Relaxed structures from a DFT study of interstitial K in Dy2O3 (Ia-3)

They can include metastable forms and reference structures, such as a clean host or a free molecule. Learned potentials proposed many of the starting structures, and made any amorphous part.

A periodic cell (Dy32KO48, net moment 1 μB), relaxed in DD-RSH-CAM:
81
Lattice="0 0 -10.5989 0 10.5989 0 10.5989 0 0" pbc="T T T"
Dy 5.282 0.013 -10.591
Dy 0.014 5.283 -10.592
Dy 2.658 8.284 -10.579
O 3.783 1.393 -9.543
O 6.792 3.94 -9.55
O 1.512 6.647 -9.547
O 9.057 9.198 -9.484
K 1.28 1.282 -9.325
O 9.485 1.516 -9.219
O 1.061 3.784 -9.212
O 6.367 6.817 -9.238
O 4.268 9.099 -9.192
O 6.646 1.059 -9.093
O 3.936 4.277 -9.144
O 9.236 6.33 -9.118
O 1.385 9.486 -9.091
Dy 5.294 2.656 -8.292
Dy 0.002 7.938 -8.275
Dy 7.602 5.325 -7.966
Dy 8.284 0.026 -7.947
Dy 2.312 5.294 -7.949
Dy 3.099 10.493 -7.84
Dy 5.338 7.927 -7.601
Dy 10.491 2.765 -7.506
O 1.392 1.062 -6.822
O 3.934 6.338 -6.8
O 6.673 9.561 -6.789
O 4.276 1.461 -6.668
O 6.337 3.806 -6.671
O 9.19 4.321 -6.748
O 1.054 6.793 -6.666
O 9.562 9.119 -6.686
O 6.804 6.672 -6.35
O 9.098 1.414 -6.337
O 1.46 3.937 -6.328
O 3.857 9.191 -6.285
Dy 0.012 0.015 -5.323
Dy 5.348 0.001 -5.262
Dy 2.655 2.313 -5.311
Dy 7.926 3.005 -5.267
Dy 0 5.344 -5.257
Dy 5.306 5.306 -5.299
Dy 2.639 7.602 -5.281
Dy 7.962 8.305 -5.316
O 3.805 3.934 -4.267
O 1.487 9.238 -4.276
O 6.816 1.367 -4.237
O 9.085 6.688 -4.246
O 1.057 1.513 -3.959
O 9.56 3.816 -3.932
O 4.254 6.804 -3.934
O 6.359 9.086 -3.917
O 9.216 9.599 -3.897
O 3.939 1.056 -3.813
O 6.671 4.255 -3.801
O 1.366 6.368 -3.789
Dy 5.324 2.639 -3.003
Dy 10.53 7.996 -2.981
Dy 2.331 0.004 -2.668
Dy 3.003 5.339 -2.678
Dy 8.304 5.289 -2.643
Dy 7.624 10.53 -2.609
Dy 0.026 2.659 -2.321
Dy 5.288 7.962 -2.301
O 9.197 1.123 -1.547
O 1.413 4.268 -1.505
O 6.687 6.359 -1.52
O 3.919 9.563 -1.486
O 6.329 1.488 -1.368
O 4.32 3.857 -1.414
O 9.599 6.708 -1.389
O 1.123 9.058 -1.408
O 1.516 1.387 -1.12
O 9.118 3.92 -1.042
O 3.815 6.673 -1.044
O 6.707 9.217 -1.006
Dy 10.297 10.297 -0.309
Dy 2.765 3.1 -0.112
Dy 7.995 7.625 -0.076
Dy 7.937 2.331 -0.003
Dy 5.343 5.348 -0.006

A periodic cell (Dy32KO48, charge -1), relaxed in DD-RSH-CAM with forces of up to 0.11 eV/Å left:
81
Lattice="0 0 -10.5989 0 10.5989 0 10.5989 0 0" pbc="T T T"
Dy 5.261 0.019 -10.59
Dy 0.014 5.261 -10.585
Dy 2.657 8.279 -10.571
O 3.765 1.401 -9.523
O 6.792 3.941 -9.55
O 1.516 6.632 -9.546
K 1.24 1.242 -9.365
O 9.053 9.199 -9.449
O 9.453 1.552 -9.195
O 1.081 3.766 -9.203
O 6.353 6.817 -9.231
O 4.263 9.108 -9.184
O 6.631 1.058 -9.089
O 3.945 4.284 -9.137
O 9.241 6.329 -9.131
O 1.406 9.456 -9.057
Dy 5.295 2.659 -8.287
Dy 0 7.934 -8.275
Dy 7.604 5.338 -7.98
Dy 8.279 0.034 -7.947
Dy 2.317 5.295 -7.945
Dy 3.095 10.498 -7.832
Dy 5.334 7.928 -7.604
Dy 10.497 2.772 -7.509
O 1.401 1.082 -6.839
O 9.194 4.332 -6.751
O 3.93 6.339 -6.792
O 6.668 9.564 -6.789
O 4.283 1.467 -6.659
O 6.338 3.813 -6.674
O 1.054 6.792 -6.663
O 9.562 9.116 -6.697
O 6.8 6.672 -6.355
O 9.108 1.421 -6.341
O 1.467 3.946 -6.32
O 3.853 9.195 -6.273
Dy 0.019 0.014 -5.344
Dy 2.659 2.318 -5.309
Dy 7.927 3.001 -5.27
Dy 5.31 5.31 -5.295
Dy 2.623 7.605 -5.267
Dy 7.956 8.313 -5.32
Dy 5.361 0.005 -5.249
Dy 0.004 5.356 -5.243
O 6.817 1.374 -4.25
O 3.813 3.931 -4.266
O 9.075 6.695 -4.253
O 1.473 9.242 -4.276
O 1.058 1.516 -3.973
O 9.195 9.643 -3.977
O 9.563 3.816 -3.936
O 4.249 6.8 -3.933
O 6.351 9.077 -3.909
O 3.941 1.054 -3.813
O 6.672 4.249 -3.804
O 1.373 6.354 -3.787
Dy 5.338 2.624 -3
Dy 10.449 8.052 -2.944
Dy 2.329 0 -2.67
Dy 3 5.334 -2.677
Dy 8.312 5.284 -2.647
Dy 7.661 10.45 -2.552
Dy 0.034 2.657 -2.325
Dy 5.283 7.957 -2.293
O 9.201 1.155 -1.548
O 1.421 4.264 -1.496
O 6.695 6.351 -1.528
O 3.908 9.563 -1.489
O 6.329 1.473 -1.363
O 4.331 3.853 -1.409
O 9.643 6.627 -1.409
O 1.155 9.055 -1.406
O 1.553 1.411 -1.152
O 9.117 3.907 -1.042
O 3.815 6.668 -1.041
O 6.626 9.195 -0.961
Dy 10.243 10.241 -0.36
Dy 8.051 7.66 -0.155
Dy 2.773 3.096 -0.107
Dy 7.934 2.329 -0.005
Dy 5.356 5.361 -0.001
